Pt4InSn7 (space group P-43m) was studied in r²SCAN, where its theoretical density equals 10.62 g cm⁻³, its nearest-neighbor distance averaged over all atoms equals 2.795 angstrom, its lattice parameter along the a axis equals 6.463 angstrom, its mean bond length at the Sn site for 4-fold coordination equals 2.797 angstrom and its mean bond length at the In site for 4-fold coordination equals 2.809 angstrom. Ti3Nb2Au (space group P4/mmm) was studied in PET-MAD-S 1.6 (machine-learned potential), where its cell volume per atom equals 17.1 Å3/atom. Ba3As2P4N8O6 (space group P-1) (+2.4% strain applied along the [001] axis) was studied in HSE, where its calculated lowest direct bandgap equals 5.257 eV, its ΔE vs. the undeformed cell equals 3.730 meV/atom and its applied uniaxial stress (σ > 0 for tension) equals 3.612 GPa. Within PBEsol+DMFT, V4ZnInN2 (space group P-6m2) is found to have a calculated bandgap energy of 0.00 eV. Within HSE12, Al8NP7 (space group P-4m2) is found to have a calculated bandgap energy of 1.88 eV. Within Stillinger-Weber (force field), Cd2ZnSe3 (space group Cc) is found to have a cell volume per atom of 26.0 Å3/atom. AgCuAl4 (space group P4/mmm) was studied in DFT-LDA, where its electronic DOS in a window of about ±0.4 eV centered on the Fermi energy equals 0.275 states/eV per atom. KSr2O6I (space group R-3) was studied in SevenNet-l3i5 (machine-learned potential), where its ΔEf equals -1.77 eV/atom. Within HSE, Mg3Ir2RhGa3 (space group P-62m) is found to have an electronic DOS in a window of about ±0.2 eV centered on the Fermi energy of 0.291 states/eV per atom. Al4PAs3 (space group R3m) was studied in r²SCAN, where its calculated lowest direct bandgap equals 2.613 eV. Within r²SCAN, ordered Mg0.5Zn0.5O (space group Pmn21) is found to have a ΔEf of -2.22 eV/atom. Within rev-vdW-DF2, Rh3Sn (space group Pm-3m) is found to have an elastic stiffness c44 of 115.0 GPa, a Poisson's ratio (Hill) of 0.360, a vL (polycrystal) of 5.094 km s⁻¹, a speed of sound (shear waves, polycrystal) of 2.382 km s⁻¹ and a θD from elastic constants of 322.2 K. Within BLYP, CaNiGa6 (space group P4/mmm) (remark: doubtful: it includes the strain energy of another functional's geometry) is found to have a ΔEf of -0.24 eV/atom. Within HSE, K3VO4 (space group I-42m) (+1% biaxial strain in the (001) plane) is found to have a calculated bandgap energy of 5.18 eV. Within HSE, Mg5CdTe3Se3 (space group Pmm2) is found to have a ΔEf of -1.04 eV/atom. Within r²SCAN+rVV10, ordered LaAs0.5Sb0.5 (space group P4/mmm) is found to have a cell volume per atom of 32.2 Å3/atom. ordered Hf0.25Zr0.75Zn (space group Im-3m) was studied in MACE-MPA-0 (machine-learned potential) (remark: without LO-TO splitting), where its maximum zone-center phonon frequency (no LO-TO splitting) equals 214 cm-1. Within PET-OMat-S (machine-learned potential), TaMnFeSn (space group F-43m) is found to have a bulk modulus B0 of 217 GPa. Within vdW-DF-cx, CrIr2 (space group C2/m) (remark: doubtful: it includes the strain energy of another functional's geometry) is found to have a ΔEf of -0.13 eV/atom. YInSe3 (space group P21/m) was studied in PET-OMAD-S (machine-learned potential), where its lowest zone-center optical phonon frequency (negative if imaginary) equals 13.69 cm-1. Within GGA-PBEsol, wolframite-type MgWO4 (space group P2/c) (+1.6% biaxial strain in the (001) plane, other dimensions held) is found to have a lowest zone-center optical phonon frequency (negative if imaginary) of 89.75 cm-1, an average high-frequency dielectric constant of 4.354 and a directionally averaged long-wavelength refractive index of 2.087. As measured, unstrained MgWO4 (P2/c) has a refractive index of 2.167 (at 1064 nm, greatest principal value, prisms). Within r²SCAN+D3(BJ), BiSbSTe2 (space group P2/m) is found to have a mean bond length at the S site for 6-fold coordination of 2.963 angstrom. Within mBJ, GaAlN2 (space group P-4m2) (at 2.5 GPa) is found to have a calculated lowest direct bandgap of 3.912 eV. Within r²SCAN, MgZnHg4Se4Te2 (space group Cm) (remark: without LO-TO splitting) is found to have a maximum zone-center phonon frequency (no LO-TO splitting) of 262 cm-1.